Task: estimate the DFT-HSE06 result for Ge₄N₄SO in #8.
Answer: cell volume per atom 14.6 Å³ per atom

Task: estimate the DFT-PBEsol result for GeTe₂ in #15.
Answer: cell volume per atom 33.7 Å³ per atom

Q: What does r²SCAN+D3(BJ) give for ordered PdSe₁.₇₅S₀.₂₅ in #156?
A: The cell volume per atom is 19.4 Å³ per atom.

Q: What does PET-OMat-S (machine-learned potential) give for LaPrMo₄Si₄C₂ in #139?
A: The cell volume per atom is 16.4 Å³ per atom.

Q: What does DFT-HSE06 give for intermetallic NbZn in #129?
A: The cell volume per atom is 17.0 Å³ per atom.

Q: What does MACE-MPA-0 (machine-learned potential) give for intermetallic La₃AgAu in #63?
A: The cell volume per atom is 29.3 Å³ per atom.

Task: estimate the DFT-r2SCAN result for intermetallic Ag₈Sn₃ in #12.
Answer: cell volume per atom 19.1 Å³ per atom

Q: What does DFT-HSE06 give for Zr2VCo3 in R-3m?
A: The cell volume per atom is 13.9 Å³ per atom.

Task: estimate the DFT-r2SCAN result for Na3LiBe4Sb4 in I4mm.
Answer: cell volume per atom 20.9 Å³ per atom

Q: What does PET-OMat-S (machine-learned potential) give for PtSbSe in Pmn21?
A: The cell volume per atom is 23.0 Å³ per atom.

Q: What does SOGGA11 give for Ba₂Al₃GaO₈ (barium aluminum gallium oxide) in #143?
A: The cell volume per atom is 16.0 Å³ per atom.

Q: What does DFT-r2SCAN give for Fe₂Zr₃Si₄ (iron zirconium silicide) in #12?
A: The cell volume per atom is 15.3 Å³ per atom.

Q: What does mBEEF give for Li₂MgCoF₆ (lithium magnesium cobalt fluoride) in #146?
A: The cell volume per atom is 10.2 Å³ per atom.

Task: estimate the DFT-r2SCAN result for ordered Ba₀.₂₅Sr₀.₇₅Si₂ in #164.
Answer: cell volume per atom 24.0 Å³ per atom

Q: What does DFT-r2SCAN give for intermetallic CsSnBi in #186?
A: The cell volume per atom is 44.1 Å³ per atom.

Task: estimate the r²SCAN-L result for K₂TaNbO₆ (potassium tantalum niobium oxide) in #107.
Answer: cell volume per atom 12.9 Å³ per atom

Task: estimate the PET-MAD-S 1.6 (machine-learned potential) result for MgSn₄Te₅ (magnesium tin telluride) in #166.
Answer: cell volume per atom 31.3 Å³ per atom

As measured, SnTe (Fm-3m) has a volume of 31.55 Å³/atom (diffraction).
Task: estimate the CHGNet 0.3.0 (machine-learned potential) result for rock salt SnTe in #225.
Answer: cell volume per atom 33.0 Å³ per atom

Q: What does DFT-HSE06 give for La4RuCu2Au in Pmm2?
A: The cell volume per atom is 25.9 Å³ per atom.

Q: What does DFT-r2SCAN give for Sc4CoRh5Sn4 in Pm?
A: The cell volume per atom is 17.9 Å³ per atom.

Q: What does DFT-PBEsol give for PtPdNi₂Si₃Ge in #6?
A: The cell volume per atom is 13.6 Å³ per atom.

Q: What does DFT-PBEsol give for intermetallic Ti₃Co₂Cu in #123?
A: The cell volume per atom is 13.1 Å³ per atom.

Experimentally, AgInTe2 (I-42d) has a volume of 33.02 Å³/atom (diffraction).
Task: estimate the DFT-PBEsol result for chalcopyrite AgInTe₂.
Answer: cell volume per atom 33.0 Å³ per atom

Task: estimate the DFT-PBEsol result for Ir5Co in P2/m.
Answer: cell volume per atom 13.5 Å³ per atom